Computed values

Ba3Cd4Mn2Sb6 in I4/mmm was studied in HSE06 hybrid DFT, where its calculated bandgap equals 0.49 eV.

Within HSE06 hybrid DFT, SCl4 in P-1 is found to have a calculated bandgap of 2.32 eV.

trirutile O6Ta2Zn was studied in r2SCAN meta-GGA, where its calculated bandgap equals 3.45 eV. Experimentally, O6Ta2Zn (Pbcn) has a band gap of 4.36 eV.

Within GGA-PBEsol, Cs4F6Pb in R-3c is found to have a calculated bandgap of 4.55 eV.

Bi4KLi2Na2 in I4mm was studied in r2SCAN+rVV10, where its calculated bandgap equals 0.00 eV.

Within r2SCAN meta-GGA, AlCoZr in P-62m is found to have a calculated bandgap of 0.00 eV.

Within HSE06 hybrid DFT, Hg4SbF5 in C2 is found to have a calculated bandgap of 1.31 eV.

Cu2O4S in P-421c was studied in HSE06 hybrid DFT, where its calculated bandgap equals 3.32 eV.

IScTe in Pmmn was studied in G0W0 with spin-orbit coupling, where its calculated bandgap equals 1.72 eV.

Within HSE06 hybrid DFT, Rb2S in Pnma is found to have a calculated bandgap of 3.12 eV.

MgGeN2 in Pmc21 was studied in evGW0, where its calculated bandgap equals 4.12 eV. When MgGeN2 (Pna21) is measured, the band gap is 4.28 eV (film, optical transmittance).

Br3Cd2I in Pmn21 was studied in HSE06+D3, where its calculated bandgap equals 2.72 eV.